First-principles data

1. Zr3C2 (R-3m): HISS+SOC N(E) within ~0.2 eV of EF 0.390 states/eV per atom
2. SrRhSi (P4/nmm, no. 129): SevenNet-0 (machine-learned potential) (remark: doubtful: it relaxed to a cell whose proportions differ from the given one's by over 8%) mean atomic volume 22.8 Å^3/atom
3. InSiP (R3m): DFT-PBEsol compression modulus 72 GPa
4. wurtzite CdSe (P63mc, no. 186), +2% uniaxial strain along [1-100]: DFT-r2SCAN mean atomic volume 29.1 Å^3/atom; vs measured: unstrained CdSe (P63mc): volume 28.05 Å³/atom (diffraction)
5. CuGaCl4 (I-4, no. 82), -1% biaxial strain in the (001) plane: DFT-r2SCAN lattice strain perpendicular to the (001) planes 0.909 %
6. Mg2CoSn (P63/mmc, no. 194), -1% uniaxial strain along [11-20]: BLYP N(E) within ~0.2 eV of EF 0.547 states/eV per atom
7. BaTaNO2 (P4mm, no. 99): DFT-r2SCAN direction-averaged optical dielectric constant 5.410, long-wavelength index of refraction (isotropic average) 2.326
8. KAgPbF6 (P312, no. 149): DFT-r2SCAN ρ 4.595 g/cm^3, average nearest-neighbour interatomic distance 2.188 Å, a-axis length 6.093 Å, cell parameter along the c axis 5.262 Å, avg. NN distance at the K site (6 neighbors) 2.669 Å